Computed values

BEEF-vdW gives neutral antisite nickel on the lithium sublattice (Ni_Li) in rhombohedral NiLiF₃ [R3̄] (calculated in a cell of 40 atoms) (remark: doubtful: the moment doesn't fit the electron count, so bands are partly filled on this k-mesh) a calculated widest gap near the Fermi level of 1.462 eV and a calculated gap between filled and empty levels of 0.000 eV.
r²SCAN predicts that a neutral tin vacancy (V_Sn) (4-fold site) in rhombohedral Sn₂GeSi₃N₈ [R3m] (calculated in a cell of 28 atoms) (remark: doubtful: the moment doesn't fit the electron count, so bands are partly filled on this k-mesh) has a calculated widest gap near the Fermi level of 0.751 eV and a calculated gap between filled and empty levels of 0.000 eV.
In the lab, undoped Al2SiO5 (Pnma) shows a band gap of 9.1 eV (single crystal, XPS valence edge plus core-level electron energy loss onset). HSE06 predicts that an arsenic dopant on an aluminum site (As_Al) (6-fold site) in sillimanite (Al₂SiO₅) [Pnma] (site fraction 1/8) has a calculated widest gap near the Fermi level of 4.640 eV and a calculated gap between filled and empty levels of 4.640 eV.
DSH predicts that cubic U₃BaK₄O₁₂ [Im3̄m] has a calculated widest gap near the Fermi level of 5.701 eV and a calculated gap between filled and empty levels of 5.701 eV.
As measured, undoped BaO (Fm-3m) has a band gap of 3.95 eV. HSE06 gives Gd substituting for Ba in NiAs-type BaO [P63/mmc] (1 in 18) a calculated widest gap near the Fermi level of 3.734 eV and a calculated gap between filled and empty levels of 0.000 eV.
HSE06 predicts that a chlorine dopant on a selenium site (Cl_Se) (site 2 of 3) in tetragonal Cd₇Se₆Te [I4̄m2] (site fraction 1/12) has a calculated widest gap near the Fermi level of 0.842 eV and a calculated gap between filled and empty levels of 0.000 eV.
DD-r²SCANH gives hexagonal NaO [P6₃/mmc] a calculated widest gap near the Fermi level of 6.588 eV and a calculated gap between filled and empty levels of 6.588 eV.
HSE06 predicts that a platinum dopant on a zinc site (Pt_Zn) in Al₂ZnO₄ spinel (site fraction 1/4) has a calculated widest gap near the Fermi level of 1.878 eV, a calculated gap between filled and empty levels of 1.878 eV and a net spin moment of the cell of 2 μB.